Calculated properties

Ta2SrBa3O9 (P-3m1), under biaxial strain of -2% in the (11-20) plane | HSE06@PBE | calculated smallest direct gap: 5.253 eV
ZnMgO2 (P3m1), under biaxial strain of +3% in the (0001) plane | GGA-PBEsol | volume: 12.3 Å³/atom
MoW3Se6Te2 (Pm), under biaxial strain of -2.4% in the (001) plane | GGA-PBE | hole mass (harmonic mean over directions): 0.612 m_e
SiO2 (I41/amd) | PBE+D3 | energy relative to the C2221 structure: 80.36 meV/atom
AlGa3O6 (R3) | GW (G0W0@PBE) | calculated band gap: 4.89 eV [experimental value: Al0.5Ga1.5O3 (alloy, monoclinic beta, C2/m): band gap = 5.15 eV (film, XPS energy loss onset)]
Cd2Be (Amm2) | PET-MAD-S 1.6 (machine-learned potential) | volume: 19.0 Å³/atom
Ga2MnLa (P4/mmm), under biaxial strain of +2.4% in the (001) plane | GGA-PBEsol | magnetic moment: 0.79 μB/atom
Ruddlesden–Popper Ti2Sr3O7 (I4/mmm) | PET-OMAD-S (machine-learned potential) | volume: 12.7 Å³/atom [experimental value: volume = 12.92 Å³/atom (diffraction)]